Calculated properties

PW91 run on In4GaTe5 (R-3m), Br_Te center (site 2 of 3), with 20% bromine finished: electronic density of states near the Fermi level (within about 0.4 eV) = 0.345 states/eV per atom
LDA run on NaLaCd4P4 (P2/m) (remark: doubtful: it includes the strain energy of another functional's geometry) finished: formation energy = -0.5 eV/atom
PBE run on Na2CoSnO4 (C2/m), Sb substituting for Co, 1 in 4 finished: cell parameter a = 11.08 Å, b = 3.192 Å, cell length c = 5.677 Å, average distance from the dopant site to its 6 nearest neighbors = 2.297 Å, lattice volume change on a per-atom basis = 4.655 %
PBEsol run on GaAlSb2 (P3m1), (11-20) surface plane, t_film = 8.8 Å finished: IP = 5.0 eV
r2SCAN run on Ga2SbBi (R3m) finished: formation energy = -0.1 eV/atom
PBEsol run on Ba2NbSnO6 (P4/mmm) finished: volume per atom = 14 Å^3/atom
PET-OMat-S+D3(BJ) (machine-learned potential) run on SiGe5N8 (Pm), V_N^{0} center (site 1 of 8), vs. pure elements, 28 atoms/cell finished: energy of formation = 3.2 eV
RPBE run on zinc blende aluminum arsenide, (110) surface plane, t_film = 22.3 Å (remark: doubtful: it includes the strain energy of another functional's geometry) finished: surface energy γ = 0.7 J m⁻²
PBE run on zinc blende scandium nitride, V_Sc^{0} center, 32-atom supercell finished: average outward relaxation of the first-neighbor shell around the defect = 0.350 Å, maximum host-atom displacement = 0.350 Å
r2SCAN run on Ta2TiC3 (Immm), (001) surface plane, t_film = 4.7 Å finished: surface energy γ = 4.1 J m⁻²
HSE06@PBE run on zinc silicon nitride (R3m) finished: theoretical direct band gap = 2.348 eV
PBEsol run on K2TiF6 (P-3m1), neutral F vacancy, 27-atom cell finished: theoretical widest DOS gap near the Fermi level EF = 5.135 eV, theoretical HOMO-LUMO gap = 0.000 eV
PBE run on anatase TiO2 (I41/amd), (110) surface, 4.0 Å film finished: E_vac − E_CBM = 4.1 eV; vs measured: TiO2 (anatase, I41/amd): electron affinity = 3.9 eV
LDA run on Co4HfZrSiGe3 (Amm2) finished: formation energy = -0.6 eV/atom
r2SCAN run on Co2PtNi2 (R3m), (11-20) surface, 3.9 Å film finished: theoretical bandgap = 0.0 eV
PBE run on aluminum hydride (R-3c), (11-20) surface plane, t_film = 4.5 Å finished: E_vac − E_CBM = 3.4 eV
PBEsol run on HfMoCN (P3m1), N_C^{0} center, 36-atom supercell finished: electronic density of states near the Fermi level (within about 0.4 eV) = 0.361 states/eV per atom
LDA run on rhombohedral boron carbide (R-3m) finished: theoretical widest DOS gap near the Fermi level EF = 1.500 eV, theoretical HOMO-LUMO gap = 1.500 eV; vs measured: band gap = 2.0 eV (icosahedral)
PBEsol run on manganese (Fm-3m) finished: cell parameter a = 3.460 Å
PBEsol run on MgHgZnTe3 (Imm2), (100) surface plane, t_film = 8.9 Å finished: IP = 5.3 eV
PBE run on Y2Sc3In3N8 (Cmm2) finished: me* = 0.25 mₑ
PET-OMat-S (machine-learned potential) run on CrTaN2 (Cm), (010) surface plane, t_film = 4.1 Å (remark: not the ground state) finished: surface energy γ = 1.3 J m⁻²
PBE run on YSc4N5 (R-3m), C_N center (site 2 of 3), 1/15 substitution finished: ΔE_sub = 3.7 eV
HSE06 run on Ge3Sn (P-3m1), (10-10) surface plane, 14.4 Å film with H-terminated surfaces finished: IP = 4.6 eV
PBE0@PBE run on hexagonal cadmium telluride finished: theoretical direct band gap = 2.088 eV; vs measured: CdTe (P63mc): band gap = 1.47 eV (film, UV-Vis absorption)
PBE run on Li16Nb2N8O (R-3), C_N center (site 1 of 2), 1/8 substitution finished: ΔE_sub = 4.0 eV
PET-OMAD-S+D3(BJ) (machine-learned potential) run on Zn4S3O (P-43m) finished: volume per atom = 17 Å^3/atom
WC run on K2Sn2O3 (I213), V_O^{0} center, 28-atom supercell finished: theoretical widest DOS gap near the Fermi level EF = 0.555 eV, theoretical HOMO-LUMO gap = 0.555 eV
rVV10 run on titanium disulfide (P63/mmc), freestanding sheet, 1 ML finished: IP = 6.9 eV
PBE+D3 run on tin diselenide (I-42d), (110) surface plane, t_film = 10.2 Å finished: IP = 5.9 eV
PET-OMAD-S+D3(BJ) (machine-learned potential) run on alpha-BeCl2 (Ibam) finished: formation energy = -1.5 eV/atom; vs measured: formation enthalpy = -490.8 kJ/mol (orthorhombic, 298 K)
PBEsol run on GaAlAsP (Pm) finished: volumetric mass density = 3.911 g/cm^3, mean nearest-neighbor separation = 2.392 Å, cell parameter a = 5.558 Å, b = 3.933 Å, cell length c = 7.870 Å, angle β between the conventional lattice vectors a and c = 90.01 deg